lithium metagermanate in Cmc2₁, #36 / PBEsol / electronic contribution to the dielectric constant 3.07
BaTe4O9 in C2/c, on the r2SCAN+rVV10 structure / r2SCAN / electronic contribution to the dielectric constant 4.21
cubic BAs in F-43m / RPBE / electronic contribution to the dielectric constant 9.92
BIBO (BiBO), at the r²SCAN equilibrium geometry / r²SCAN with independent particles and G0W0's gap / electronic contribution to the dielectric constant 3.05 [expt.: electronic permittivity 2.9 (monoclinic, single crystal, along b, 300 K, polarized IR reflectivity)]
potassium metavanadate in Pbcm, #57 / revPBE+D3 / electronic contribution to the dielectric constant 3.25
ordered chalcopyrite zinc tin phosphide, at the r²SCAN equilibrium geometry / PBEsol (remark: on the structure from r²SCAN) / electronic contribution to the dielectric constant 12.6 [expt.: electronic permittivity 8.08 (chalcopyrite, 300 K)]
cobalt niobate in Pbcn, #60 / PBE0 / electronic contribution to the dielectric constant 4.83
bixbyite In2O3 in Ia-3 / PBE / electronic contribution to the dielectric constant 5.01 [expt.: electronic permittivity 4.5]